{"formula": "tetragonal Sc3AgGa2", "sg": "No. 123", "xc": "PET-OMAD-S (machine-learned potential)", "ΔEf [eV/atom]": -0.54}
{"formula": "tetragonal Hf2TiC3", "sg": "No. 139", "xc": "r2SCAN", "ΔEf [eV/atom]": -1.09}
{"formula": "cubic Mn2FeIn", "sg": "No. 216", "xc": "PET-OMat-S (machine-learned potential)", "remark": "not the ground state", "average volume per atom [Å3/atom]": 14.2}
{"formula": "orthorhombic WNi2", "sg": "No. 71", "xc": "OFR2", "ΔEf [eV/atom]": -0.08}
{"formula": "monoclinic NaClF2", "sg": "No. 12", "xc": "AFQMC", "cohesive energy [eV/atom]": 2.750}
{"formula": "tetragonal PbGe3", "sg": "No. 122", "case": "constrained to the SnGe3 lattice", "xc": "PBEsol", "mean density of states in a window of roughly ±0.2 eV centred on EF [states/eV per atom]": 0.065}
{"formula": "LiAg4F5", "sg": "I4/m", "xc": "vdW-DF-cx", "ΔEf [eV/atom]": -1.54}
{"formula": "Ni2AgGe", "sg": "P4/mmm", "xc": "r2SCAN", "average volume per atom [Å3/atom]": 13.0}
{"formula": "monoclinic Na2CaHfTe4", "sg": "No. 10", "xc": "PET-OMAD-S (machine-learned potential)", "remark": "without LO-TO splitting", "highest-frequency Γ mode without LO–TO splitting [cm⁻¹]": 207}
{"formula": "rhombohedral Sb2Se2Te", "sg": "No. 166", "xc": "HSE03", "calculated smallest direct gap [eV]": 0.648}
{"formula": "orthorhombic Si2Te", "sg": "No. 63", "case": "at p = 8 GPa", "xc": "rVV10", "average volume per atom [Å3/atom]": 23.1}
{"formula": "trigonal CsGeP", "sg": "No. 156", "xc": "PBEsol", "remark": "doubtful: the gap is so narrow that the bands may be inverted", "electron effective mass [m_e]": 0.28}
{"formula": "tetragonal Sr3Sc2O5Te", "sg": "No. 123", "xc": "r2SCAN", "threshold energy for strong absorption (10 per micrometer) [eV]": 4.144, "reflectance at 589 nm [%]": 15.35, "RI at 589 nm": 2.288, "optical constant k at λ = 589 nm": 0.000, "RI at 193 nm": 2.405, "optical constant k at λ = 193 nm": 1.494}
{"formula": "trigonal WSi5C6", "sg": "No. 156", "xc": "rSCAN", "mean density of states in a window of roughly ±0.4 eV centred on EF [states/eV per atom]": 0.161}
{"formula": "Ca4Sn2Se7S", "sg": "Pm", "xc": "HSE06", "highest zone-center phonon frequency of the computed cell [cm⁻¹]": 296.4, "ΔH_mix relative to Ca2SnS4 (Pbam) and Ca2SnSe4 (Pbam) [meV per atom]": -5.049}
{"formula": "chalcopyrite BeSiN2", "sg": "No. 122", "case": "+2% (110) biaxial strain, out-of-plane dimension fixed", "xc": "HSE06+BSE", "n_BSE(589 nm)": 2.189}
{"formula": "tetragonal RuPd2NiGe2", "sg": "No. 115", "xc": "PET-OMat-S (machine-learned potential)", "B0 [GPa]": 156}
{"formula": "rhombohedral SrCu2Ga", "sg": "No. 166", "xc": "PBEsol", "average volume per atom [Å3/atom]": 20.3, "observed": "volume 20.96 Å³/atom (diffraction)"}
{"formula": "half-Heusler LuNiSb", "sg": "F-43m", "case": "at 8 GPa", "xc": "r2SCAN", "average volume per atom [Å3/atom]": 18.8, "observed": "LuNiSb (F-43m) at ambient pressure: volume 20.04 Å³/atom (diffraction)"}
{"formula": "monoclinic SrTiP2O8", "sg": "No. 12", "xc": "HSE06", "average volume per atom [Å3/atom]": 13.1, "observed": "SrTiP2O8 (C2/c): volume 12.90 Å³/atom (293 K, diffraction)"}
{"formula": "rhombohedral MgInGaHfO6", "sg": "No. 146", "xc": "PBEsol", "ΔEf [eV/atom]": -2.44}
{"formula": "Cs2AgRhH6", "sg": "P-3m1", "xc": "HISS", "B0 [GPa]": 20}
{"formula": "cubic TiTa2Mo", "sg": "No. 225", "xc": "HSE06", "calculated energy band gap [eV]": 0.00}
{"formula": "monoclinic LaAlSe2", "sg": "No. 11", "xc": "PET-MAD-S 1.6+D3(BJ) (machine-learned potential)", "ΔEf [eV/atom]": -1.54}
{"formula": "rhombohedral GaSF", "sg": "No. 160", "case": "at p = 4 GPa", "xc": "DD-RSH-CAM", "calculated energy band gap [eV]": 5.88}
{"formula": "monoclinic Ba4SbICl4", "sg": "No. 8", "case": "uniaxially strained by +1.5% along [010]", "xc": "r2SCAN", "average volume per atom [Å3/atom]": 39.2}
{"formula": "rhombohedral Cs2InBiI6", "sg": "No. 148", "xc": "PBEsol", "directionally averaged hole effective mass (harmonic mean) [m_e]": 0.057}
{"formula": "tetragonal Sc4PdHg", "sg": "No. 123", "xc": "HSE06", "average volume per atom [Å3/atom]": 21.9}
{"formula": "trigonal Mg2SeBr2", "sg": "No. 164", "xc": "r2SCAN+D3(BJ)", "lowest optical-branch frequency at the BZ center (negative for an imaginary mode) [cm⁻¹]": 66.63, "mean phonon thermal conductivity κph at a temperature of 300 K [W m-1 K-1]": 3.943, "lattice thermal conductivity perpendicular to the c axis at room temperature [W m-1 K-1]": 5.473, "lattice thermal conductivity in the c direction at room temperature [W m-1 K-1]": 0.885, "isotropic average of the lattice thermal conductivity tensor at room temperature in the absence of isotopic disorder [W m-1 K-1]": 3.988}
{"formula": "rhombohedral BaPtGa2", "sg": "No. 166", "xc": "PBEsol", "ΔEf [eV/atom]": -0.68}
{"formula": "rhombohedral CsTlO2", "sg": "No. 166", "case": "-2.25% (0001) biaxial strain, out-of-plane dimension fixed", "xc": "r2SCAN", "calculated smallest direct gap [eV]": 1.779}
{"formula": "tetragonal La2MgZnN", "sg": "No. 123", "case": "at p = 1.5 GPa", "xc": "HISS", "remark": "without LO-TO splitting", "highest-frequency Γ mode without LO–TO splitting [cm⁻¹]": 536}